[r²SCAN] Na2LiSbSe4 (space group I-4): crystallographic density Dx = 3.673 g/cm3, average nearest-neighbor distance = 2.639 angstrom, a-axis length = 7.144 angstrom, lattice parameter c = 8.692 angstrom, average Sb-site bond length (4 nearest neighbors) = 2.491 angstrom
[PBEsol+DMFT] Ti3Co2Cu (space group P4/mmm), +1.5% biaxial strain in the (001) plane: largest local d moment surviving at long times in the paramagnet = 0.420 μB, largest instantaneous d-shell moment m_inst = 1.657 μB, mass enhancement factor = 1.482
[GGA-PBEsol] LuScCS (space group R3m): near-Fermi-level density of states (DOS, window half-width ≈ 0.2 eV) = 0.079 states/eV per atom, isotropic shear modulus μ (Hill approximation) = 93.18 GPa, VRH-averaged elastic modulus E = 223.7 GPa, C11 = 249.6 GPa, C12 = 65.95 GPa, C13 = 63.49 GPa
[GGA-PBEsol] ordered SnS1.75Se0.25 (space group R3m, #160): electron effective mass m* = 0.39 m0
[GGA-PBEsol] ordered IrGa0.5Al0.5 (space group P4/mmm, #123): cell volume per atom = 14 A^3/atom
[HSE] NaScW2O8 (space group I-4, #82): formation energy per atom = -2.4 eV/atom
[r²SCAN] ordered K0.5Na0.5Mg0.25Zn0.75P (space group Fmm2, #42), under uniaxial strain of +3% in the [100] direction (remark: without LO-TO splitting): highest phonon wavenumber at q = 0 (without LO–TO splitting) = 340 cm-1
[PET-MAD-S 1.6 (machine-learned potential)] indium niobate (InNbO4) (space group I41md, #109): cell volume per atom = 12 A^3/atom; vs experimental value: InNbO4 (P2/c): volume = 11.96 Å³/atom (diffraction)
[HISS] PbTiF6 (space group Fm-3m, #225), under uniaxial strain of +3% in the [001] direction: calculated bandgap energy = 6.2 eV
[AM05] CrRe3Fe2Al2 (space group Fmmm, #69) (remark: doubtful: it includes the strain energy of another functional's geometry): Cr2FeAl–Re2FeAl mixing energy (Pmmm endmembers as reference) = -5.602 meV/atom
[GGA-PBEsol] orthorhombic strontium plumbate (space group Pnma, #62) (remark: doubtful): orientationally averaged electronic relative permittivity εr,∞ = 6.473, static refractive index n(0) averaged over directions = 2.544
[GGA-PBEsol] YScIn2N4 (space group Pmm2, #25): formation energy per atom = -0.9 eV/atom